DFT-r2SCAN gives the (010) surface of Ba2MgAl2As4 [C2/m] (6.1 Å film) (remark: doubtful: the cell's symmetry or starting geometry may have kept it from a lower structure) a WF of 3.3 eV.

PET-OMAD-S (machine-learned potential) predicts that HfZr2CN2 [I4/mmm] has a lowest q = 0 optical phonon frequency ν_opt (minus sign if imaginary) of 150.0 cm^-1.

DFT-r2SCAN predicts that Ge substituting for Si in NpPd2Si2 [I4/mmm] (1 in 10) (remark: not the ground state) has an average DOS within approximately ±0.4 eV of the Fermi level of 0.808 states/eV per atom, a spin polarization P close to the Fermi level of 27.60 %, a net spin magnetisation per cell of 19.62 μB and a largest atomic spin magnetic moment of 3.720 μB.

DFT-PBEsol gives Sc3Cu4Ge4 [C2/m] an average DOS within approximately ±0.4 eV of the Fermi level of 0.262 states/eV per atom.

PET-OMat-S (machine-learned potential) predicts that a HfRhGe(10-10) slab [P-62m] (5.7 Å slab) has an E_surf of 2.1 J m-2.

DFT-PBEsol gives the (100) surface of Rh3Pd [I4/mmm] (7.6 Å film) an E_surf of 2.5 J m-2.

rev-vdW-DF2 predicts that a substitutional Mn impurity at the Ti site (MnTi) in TiSi2 [P3_212] (1 in every 9 substituted) has an average DOS within approximately ±0.4 eV of the Fermi level of 0.400 states/eV per atom.

DFT-r2SCAN predicts that a substitutional Se impurity at the P site (SeP) in LaYP2 [R-3m] (12.5% Se substitution) has an a-axis length of 4.156 Å, a lattice constant c of 20.38 Å, an avg. dopant–NN distance (6 neighbors) of 2.997 Å and a relative variation of the volume per atom of 0.119 %.

DFT-PBEsol gives a neutral Ta self-interstitial (Ta(i)) in Ba3Sc2TaO9 [P-3m1] (30-atom simulation cell, with respect to the elemental phases) a formation enthalpy of 1.1 eV.

DFT-PBEsol predicts that Fe substituting for Pd in Ti2Pd2Ni2InAl [P-4m2] (1 in 8) has an average DOS within approximately ±0.4 eV of the Fermi level of 0.775 states/eV per atom.

r2SCAN+rVV10 predicts that a substitutional Bi impurity at the Mg site (BiMg) in wolframite-type MgWO4 (1 in every 4 substituted) has a theoretical largest gap near EF of 2.380 eV and a theoretical occupied-unoccupied gap of 0.311 eV. Measurements on undoped MgWO4 (wolframite, monoclinic, P2/c) find a band gap of 4.06 eV.

DFT-r2SCAN predicts that a LaZrCu(001) slab [Cmcm] (12.3 Å slab) has a mean nearest-neighbour (NN) spacing of 2.820 Å, a distance between the top and bottom atomic planes of the slab of 10.10 Å and a shortest nearest-neighbor distance of 2.703 Å.

DFT-PBEsol predicts that the (110) surface of Nb5Cu [P4/mmm] (7.0 Å film) has an average DOS within approximately ±0.2 eV of the Fermi level of 1.206 states/eV per atom.

DFT-r2SCAN gives Hf4O [Pm-3m] an a-axis length of 4.494 Å.

r2SCAN+SOC gives ZrNi2Ge3 [I4/mmm] an average DOS within approximately ±0.4 eV of the Fermi level of 0.386 states/eV per atom.

DFT-r2SCAN predicts that a substitutional Mg impurity at the Ag site (MgAg) (12-fold site) in LaAg8Zn4 [I4/mmm] (12.5% Mg substitution) has an a-axis length of 9.450 Å, a lattice constant c of 5.208 Å, an avg. dopant–NN distance (12 neighbors) of 2.937 Å and a relative variation of the volume per atom of 0.851 %.